Computed values

IrCoNi₂Si₄ (iridium cobalt nickel silicide) (Pm) by GFN1-xTB (tight binding) (remark: doubtful: it relaxed to a cell whose proportions differ from the given one's by over 8%) -> volume 14 Å³/atom
intermetallic NaMgBi (P4/nmm) by PET-MAD-S 1.6 (machine-learned potential) -> shear modulus (Hill average) 18.14 GPa, Young's modulus (Hill average) 44.56 GPa, elastic constant C11 59.65 GPa, elastic constant C12 5.44 GPa, elastic constant C13 15.41 GPa, elastic constant C33 54.23 GPa
ZnCl₂ (zinc chloride) (R3̄m), 1.5 GPa by HSE06@PBE -> calculated smallest direct gap 5.781 eV
ScInCS (P3m1) by r²SCAN+rVV10 (remark: without LO-TO splitting) -> top optical phonon 629 cm-1
intermetallic BaAu₅ (P6/mmm), under uniaxial strain of +4.5% in the [11̄00] direction, other dimensions fixed by GGA-PBEsol -> calculated band gap 0.0 eV; vs observed: unstrained BaAu5 (P6/mmm): band gap = 0 eV (a metal, no gap)
AuAg3In4 (P3m1), +0.8% uniaxial strain along [0001] by GGA-PBEsol -> density of states within about 0.2 eV of the Fermi level 0.318 states/eV per atom, energy relative to the unstrained cell 0.281 meV/atom, uniaxial stress, positive in tension 0.554 GPa
antifluorite Rb₂S (Fm3̄m), under biaxial strain of -3% in the (001) plane by GGA-PBE -> volume 38 Å³/atom; vs observed: unstrained Rb2S (Fm-3m): volume = 37.31 Å³/atom (diffraction)
intermetallic CoFe (Amm2), under uniaxial strain of -1.5% in the [001] direction, other dimensions fixed by GGA-PBE -> mean distance to the nearest neighbour 2.413 Å, shortest distance from Fe to its first shell of neighbours 2.406 Å, longest distance from Fe to its first shell of neighbours 2.457 Å
Ga2SbCl (P-6m2) by rev-vdW-DF2 -> density of states within about 0.2 eV of the Fermi level 0.248 states/eV per atom
Na₂ZnBr₄ (sodium zinc bromide) (Pnma), under biaxial strain of +1.6% in the (001) plane by GGA-PBEsol -> volume 30 Å³/atom; vs observed: unstrained Na2ZnBr4 (Pnma): volume = 29.81 Å³/atom (diffraction)
Sr₃HfMn₂O₉ (strontium hafnium manganese oxide) (P4mm), under biaxial strain of -2.25% in the (001) plane by PET-OMat-S (machine-learned potential) -> energy relative to the unstrained cell 11.58 meV/atom, mean in-plane stress, positive in tension -5.389 GPa
MoSSe (P6̄m2), under uniaxial strain of -0.5% in the [112̄0] direction by PBE+D3(BJ) (remark: doubtful) -> mean electron mass 0.66 m_e